When ZrMo2 [I41/amd] (under -0.8% of biaxial strain in the (001) plane) is calculated with optB88-vdW, the average DOS within approximately ±0.4 eV of the Fermi level is 0.642 states/eV per atom.
We ran DFT (LDA) on BaSrNiWO₆ [F4̄3m] and found that its magnetization M is 0.20 μB/atom.
We ran AM05 on ScZn₂Te₃H(112̄0) surface [P6̄m2] (d_slab = 3.9 Å) (remark: doubtful: it includes the strain energy of another functional's geometry) and found that its γ_surf is 0.17 J m⁻².
When Fe₂CoO₃ [I4/mmm] is calculated with PET-OMat-S (machine-learned potential), the G_VRH is 46.79 GPa, the Young's modulus (Voigt–Reuss–Hill average) is 126.2 GPa, the elastic stiffness constant C11 is 178.6 GPa, the elastic stiffness constant C12 is 86.05 GPa, the elastic stiffness constant C13 is 140.3 GPa and the elastic stiffness constant C33 is 228.1 GPa.
We ran SevenNet-0+D3(BJ) (machine-learned potential) on Ga2TeSe [R3m] and found that its ΔH_f is -0.42 eV atom⁻¹.
We ran DFT-r2SCAN on PdNiGeSi(001) surface [P2₁] (d_slab = 11.1 Å) and found that its average DOS within approximately ±0.2 eV of the Fermi level is 0.444 states/eV per atom.
When a neutral Al vacancy (11-fold site) in delta-Al3Ni2 [P-3m1] (30-atom cell) is calculated with RPBE, the average DOS within approximately ±0.4 eV of the Fermi level is 0.374 states/eV per atom.
When HfZrSe₂Te₂ [Pm] is calculated with DFT (LDA), the average DOS within approximately ±0.2 eV of the Fermi level is 0.235 states/eV per atom.
We ran DFT-PBE on ZrTaN₂ [P6̄m2] and found that its average DOS within approximately ±0.4 eV of the Fermi level is 0.358 states/eV per atom.
We ran PW91 on Rh₂Ni₃Al₁₀ [P4/mmm] and found that its average DOS within approximately ±0.4 eV of the Fermi level is 0.428 states/eV per atom.
When a Fe-on-Pt substitution in Cs₂PtH₆ [Fm3̄m] (1/4 substitution) is calculated with DFT-PBEsol, the lattice parameter a is 8.827 Å, the mean dopant–neighbour distance over the 6 closest atoms is 1.598 Å and the atomic volume change ΔΩ/Ω_0 is -0.765 %.
When Hf substituting for Zr in Ba2ZrTiO6 [Fm-3m] (1 in 4) is calculated with DFT-r2SCAN, the substitution energy E_sub is -0.23 eV.
When C40 TaGe₂(0001) surface (d_slab = 11.2 Å) is calculated with DFT-PBE (remark: doubtful: it includes the strain energy of another functional's geometry), the γ_surf is 1.70 J m⁻².
We ran PBE+D3(BJ) on HfTiAs₂Br₂ [Pm] and found that its bulk modulus B_0 is 33 GPa.
We ran MACE-MPA-0 (machine-learned potential) on AlAg [P4/mmm] and found that its bulk modulus B_0 is 77 GPa.
When a neutral Ge interstitial in zinc-blende SiGe [F-43m] (32-atom cell, Si-rich) is calculated with PET-MAD-S 1.6 (machine-learned potential), the defect formation enthalpy ΔH_f is 3.89 eV.
We ran DFT-PBE on rock-salt NbC [Fm-3m] and found that its lattice parameter a is 4.482 Å, its mass density is 7.738 g/cm3, its mean NN distance is 2.241 Å and its shortest interatomic contact is 2.241 Å. When it is measured, a = 4.469 Å (B1 (NaCl), MC_x) and the density is 7.788 g/cm³.
When neutral interstitial S in ZrSnS₃Se [P3m1] (24 atoms per supercell, pure elements as reference) is calculated with r2SCAN+D3(BJ), the defect formation enthalpy ΔH_f is 1.04 eV.
When Ni [Fm-3m] is calculated with WC, the average DOS within approximately ±0.2 eV of the Fermi level is 1.614 states/eV per atom, the avg. Fermi velocity v_F is 2.904 10⁵ m/s, the electron spin polarization in an energy window around E_F is -78.56 % and the maximum local spin moment is 0.645 μB. As measured, it has an ordered moment of 0.62 μB (for Ni, neutron scattering).
When Al₂Ga₂P₃As [Cm] is calculated with GFN1-xTB (tight binding), the V/N is 22.0 Å3/atom.
We ran DFT-r2SCAN on a neutral vacant Ta site in α-Ta₂C [P3̄m1] (-1.5% biaxial (0001) strain, 27-atom supercell, C-rich conditions) (remark: doubtful: it includes the strain energy of another functional's geometry) and found that its defect formation enthalpy ΔH_f is 4.01 eV.
When V₂FeCoPd₆Ni₆ [I4̄2m] is calculated with rSCAN, the magnetization M is 0.73 μB/atom.
We ran DFT-PBE on the (111) surface of LaIn3 [Pm-3m] (8.3 Å film) and found that its average DOS within approximately ±0.2 eV of the Fermi level is 0.821 states/eV per atom.
We ran DFT-r2SCAN on NbPSe(001) surface [Immm] (d_slab = 6.2 Å) and found that its work function is 5.12 eV.